Simulation summary

Calculations on the (100) facet of Na<sub>4</sub>GaI<sub>5</sub> [C2/m] (6.6 Å film) with HISS (remark: doubtful: it includes the strain energy of another functional's geometry) yield a γ<sub>surf</sub> of 0.29 J/m².
Calculations on the (10-10) facet of La<sub>3</sub>MnGa<sub>3</sub>Ge<sub>2</sub> [P-62m] (18.7 Å film) with MACE-MPA-0 (machine-learned potential) (remark: not the ground state) yield a γ<sub>surf</sub> of 0.81 J/m².
Calculations on the (001) facet of MnGa<sub>12</sub> [Im-3] (7.5 Å film) with DFT (PBEsol) (remark: doubtful) yield a density of electronic states g(E) within roughly 0.2 eV on either side of the Fermi level of 0.469 states/eV per atom.
With WC, we obtain for a titanium-for-manganese substitution in olivine MnPO<sub>4</sub> (12.5% Ti) (remark: not the ground state) a total spin moment per cell of 29 Bohr magnetons and a highest spin moment of any atom of 3.976 Bohr magnetons.
Calculations on CdBi<sub>2</sub>S<sub>4</sub> [C2/m] with HSE06 hybrid DFT yield a calculated VBM–CBM gap of 2.06 eV.
With DFT (PBEsol), we obtain for Ge<sub>7</sub>Sb [R3m] (remark: doubtful: the k-mesh, or the interpolation on it, may be too coarse) a density of electronic states g(E) within roughly 0.4 eV on either side of the Fermi level of 0.542 states/eV per atom.
Calculations on Cd<sub>3</sub>ZnTe<sub>4</sub> [I-42m] with PET-OMat-S (machine-learned potential) yield a mean atomic volume of 34.5 Å³/atom.
With HSE06 hybrid DFT, we obtain for a neutral vacant aluminum site (site 3 of 8) in TiMo<sub>2</sub>Al<sub>8</sub> [Cm] (33-atom cell, from the pure elements) (remark: doubtful: it includes the strain energy of another functional's geometry) an E<sub>form</sub> of 1.99 eV.
With HSE06 hybrid DFT, we obtain for a thin (110)-oriented layer of PdNi<sub>4</sub> (about 8 Å thick ({210} on the underlying cubic axes), with Co for the outermost Ni) a calculated VBM–CBM gap of 0.00 eV.
With optB86b-vdW, we obtain for a neutral vacant gallium site (site 2 of 3) in Ga<sub>5</sub>Al<sub>3</sub>Sb<sub>8</sub> [Amm2] (32-atom cell, from the pure elements) (remark: doubtful: it includes the strain energy of another functional's geometry) an E<sub>form</sub> of 1.93 eV.
With HSE06 hybrid DFT, we obtain for a neutral boron-on-rhodium antisite in Ti<sub>2</sub>Rh<sub>6</sub>B [Fm-3m] (36-atom cell) a density of electronic states g(E) within roughly 0.4 eV on either side of the Fermi level of 0.369 states/eV per atom.
Calculations on a lithium-for-magnesium substitution (site 1 of 2) in Mg<sub>2</sub>Cd<sub>3</sub>S<sub>5</sub> [R3m] (1 in 8) with r2SCAN meta-GGA yield an a of 4.080 Å, a cell length c of 50.29 Å, an average nearest-neighbor distance at the 4-coordinate dopant site of 2.458 Å and a ΔV<sub>atom</sub>/V<sub>atom</sub> of -0.497 %.
With vdW-DF3-opt1, we obtain for the (010) facet of Au<sub>6</sub>In<sub>2</sub>Sn [C2/m] (8.0 Å film) (remark: doubtful) a density of electronic states g(E) within roughly 0.2 eV on either side of the Fermi level of 0.341 states/eV per atom.
With r2SCAN meta-GGA, we obtain for the (10-10) facet of Ti<sub>2</sub>AlN MAX phase (7.7 Å film) a density of electronic states g(E) within roughly 0.2 eV on either side of the Fermi level of 0.748 states/eV per atom.
With r2SCAN+D3(BJ), we obtain for WSTe [P-6m2] an a of 3.333 Å and a cell length c of 13.32 Å.
Calculations on a neutral vacant silicon site in Sr<sub>3</sub>VSi<sub>2</sub>O<sub>8</sub> [P-3m1] (42-atom cell) with r2SCAN meta-GGA yield an average outward relaxation of the first-neighbor shell around the defect of 0.280 Å and a maximum atomic displacement in the host lattice of 0.763 Å.
Calculations on Cd<sub>3</sub>ZnS<sub>2</sub>Se<sub>2</sub> [Amm2] with r2SCAN meta-GGA yield a calculated lowest direct band-gap energy E<sub>dir</sub> of 0.752 eV.
With PBEsol+D3(BJ), we obtain for a neutral potassium self-interstitial in KHg<sub>2</sub>AlS<sub>4</sub> [I222] (32-atom cell, from the pure elements) (remark: doubtful: it includes the strain energy of another functional's geometry) an E<sub>form</sub> of -1.32 eV.
With HSE06+D3(BJ), we obtain for a vanadium-for-titanium substitution in 1T-TiTe<sub>2</sub> [P-3m1] (1 in 9) a total spin moment per cell of 2.233 Bohr magnetons and a highest spin moment of any atom of 2.262 Bohr magnetons.
With N12, we obtain for Pt6Ga8Si [R-3] a density of electronic states g(E) within roughly 0.4 eV on either side of the Fermi level of 0.227 states/eV per atom.
With HSE06 hybrid DFT, we obtain for the (10-10) facet of Pb<sub>2</sub>SnS<sub>2</sub>Te [P-3m1] (3.7 Å film) (remark: doubtful: the cell's symmetry or starting geometry may have kept it from a lower structure) a γ<sub>surf</sub> of 0.40 J/m².
With DFT (PBEsol), we obtain for Cu2HgSnS4 [Fmm2] a calculated VBM–CBM gap of 0.00 eV. Experimentally, Cu2HgSnS4 (I-42m) has an optical gap of 0.9 eV (at an unstated temperature).
With vdW-DF-C09, we obtain for the (11-20) facet of Ba<sub>2</sub>PI [R-3m] (7.0 Å film) (remark: doubtful: it includes the strain energy of another functional's geometry) a γ<sub>surf</sub> of 0.79 J/m².
With HSE06 hybrid DFT, we obtain for Li substituting for Ni in cubic RbNiF3 [Pm-3m] (1 in 6) (remark: doubtful) a calculated largest spacing between adjacent energy levels near the Fermi level of 3.006 eV.